DFT results

trigonal MnO2 (space group P-31m) was studied in r2SCAN+U, where its magnetic moment per atom equals 0.00 Bohr magnetons per atom.
Within DFT-HSE06, monoclinic KLaTiO4 (space group P2_1/m) is found to have a calculated bandgap energy of 5.37 eV. In the lab, KLaTiO4 (P4/nmm) shows a band gap of 4.09 eV (powder).
Within DFT-r2SCAN, rhombohedral KCu3O2 (space group R-3m) is found to have an enthalpy of formation of -0.70 eV/atom.
Cs2Hg3Se4 (space group Ibam) was studied in r2SCAN+rVV10, where its bulk modulus equals 25 GPa.
Within r2SCAN+rVV10, hexagonal MgTeO3 (space group P6_322) is found to have an enthalpy of formation of -1.94 eV/atom.
Within DFT-HSE06, cubic Rb2LiTlF6 (space group Fm-3m) is found to have a calculated bandgap energy of 5.55 eV.
Within r2SCAN+rVV10, tetragonal Li2BaSiS4 (space group I-42m) is found to have a density ρ of 2.94 g cm⁻³, a decomposition energy (negative if stable) of -30 meV atom⁻¹ and a cohesive energy of the solid of 4.43 eV/atom.
Within r2SCAN+U fit to orders, rhombohedral Na2FeRhO4 (space group R-3m) (transition: Curie) is found to have a paramagnetic Curie temperature θp by total-energy mapping of magnetic orders of 56 K.
Within r2SCAN+rVV10, L12 Pd3Au is found to have a density ρ of 13.98 g cm⁻³, a decomposition energy (negative if stable) of -2 meV atom⁻¹, a cohesive energy of the solid of 4.34 eV/atom and an electronic density of states at the Fermi level N(EF) of 1.07 per eV per atom.
NaCa2Cd (space group Fm-3m) was studied in DFT-r2SCAN, where its enthalpy of formation equals -0.13 eV/atom.
monoclinic AgCoF5 (space group C2/c) was studied in r2SCAN+U, where its density ρ equals 4.55 g cm⁻³ and its decomposition energy (negative if stable) equals 5 meV atom⁻¹.
monoclinic NbS2Br2 (space group C2/m) was studied in r2SCAN+rVV10, where its enthalpy of formation equals -1.01 eV/atom.
cubic antiperovskite Ca3AsN was studied in DFT-r2SCAN, where its density ρ equals 3.26 g cm⁻³, its decomposition energy (negative if stable) equals 6 meV atom⁻¹ and its cohesive energy of the solid equals 4.07 eV/atom.
Within DFT-r2SCAN, MnNiSi (space group P63/mmc) is found to have a cell volume per atom of 11.9 A^3/atom.
Na2Ni2TiO5 (space group Cm) was studied in r2SCAN+U, where its cell volume per atom equals 10.2 A^3/atom.
monoclinic Li2Mn3O7 (space group C2/m) was studied in PBE+U, where its cell volume per atom equals 10.3 A^3/atom.
rhombohedral AlMoO3 (space group R-3) was studied in DFT-r2SCAN, where its enthalpy of formation equals -2.55 eV/atom.
Within r2SCAN+U, orthorhombic CsMgFeF6 (space group Imma) is found to have a cell volume per atom of 15.4 A^3/atom.
Within DFT-r2SCAN, tetragonal LaPdAuSnGe (space group P4/nmm) is found to have a modulus of elasticity in shear of 25 GPa and a modulus of elasticity in tension of 69 GPa.
Within r2SCAN+rVV10, hexagonal KV3O6(SeO3)2 (space group P6_3) is found to have an enthalpy of formation of -1.98 eV/atom.
Within DFT-r2SCAN, tetragonal LaNiPdP2 (space group I-4m2) (spin polarization neglected) is found to have an enthalpy of formation of -1.02 eV/atom.
Within DFT-r2SCAN, rhombohedral KOsO3 (space group R-3) is found to have a maximum on-site magnetic moment of 1.43 μB and a magnetisation μ0M of 0.47 T.
KLiS·3H2O (space group R3) was studied in r2SCAN+rVV10, where its density ρ equals 1.52 g cm⁻³, its decomposition energy (negative if stable) equals 41 meV atom⁻¹ and its cohesive energy of the solid equals 3.50 eV/atom.
rhombohedral BePt(CN)2 (space group R3m) was studied in DFT-r2SCAN, where its magnetic moment per atom equals 0.00 Bohr magnetons per atom.
monoclinic Y2MnFeO6 (space group P2_1/c) (transition: Néel) was studied in r2SCAN+U fit to orders, Monte Carlo, where its Néel point from a spin-model fit to magnetic orders equals 160 K.
cubic antiperovskite Li3HS was studied in DFT-PBE, where its modulus of elasticity in shear equals 45 GPa and its modulus of elasticity in tension equals 100 GPa.
Within DFT-PBE, cubic UPt4Hg (space group F-43m) is found to have a cell volume per atom of 18.4 A^3/atom.
half-Heusler MnNiAs was studied in DFT-PBE, where its enthalpy of formation equals -0.21 eV/atom.
orthorhombic MgB2C2 (space group Pnma) was studied in DFT-r2SCAN, where its density ρ equals 2.43 g cm⁻³, its decomposition energy (negative if stable) equals 37 meV atom⁻¹ and its cohesive energy of the solid equals 6.05 eV/atom.
Within DFT-r2SCAN, IrSi2 (space group Fm-3m) is found to have a cell volume per atom of 15.2 A^3/atom.
KCu2TaSe4 (space group Ama2) was studied in DFT-PBE, where its cell volume per atom equals 27.2 A^3/atom. In experiments on it, the volume is 25.52 Å³/atom (diffraction).
Cs2SrScBr6 (space group P-6m2) was studied in DFT-HSE06, where its calculated minimum direct energy gap equals 1.52 eV.